Simulation summary

monoclinic ordered As$_2$S$_{1.5}$Se$_{1.5}$ [Cm], (100) plane strained biaxially by -0.75% | MACE-MPA-0+D3(BJ) (machine-learned potential) | volume: 23 Å³ per atom
rhombohedral Pb$_5$C$_4$Ge [R3m], at a pressure of 0.5 GPa | PW91 | volume: 22 Å³ per atom
orthorhombic TiMo [Cmmm] | EAM (force field) (remark: doubtful: it relaxed to a cell whose proportions differ from the given one's by over 8%) | volume: 17 Å³ per atom
tetragonal Li$_2$S [P4$_2$/mnm] | r2SCAN+D3(BJ) (remark: doubtful) | volume: 18 Å³ per atom; vs experiment: Li2S (Fm-3m): volume 15.62 Å³/atom (diffraction)
orthorhombic ordered Ga$_{0.5}$Al$_{0.5}$P$_{0.75}$As$_{0.25}$ [Amm2], uniaxial strain ε = +2.4% along [010] | DFT-LDA | volume: 21 Å³ per atom
Ga7AlSb3As5 [Cm] | WC | volume: 25 Å³ per atom
orthorhombic Hf$_2$WVO$_8$ [Cmmm], (100) plane strained biaxially by -1% | DFT (PBEsol) | volume: 12 Å³ per atom
trigonal TaSi$_3$C$_2$Ge$_2$ [P3m1] | rev-vdW-DF2 | volume: 15 Å³ per atom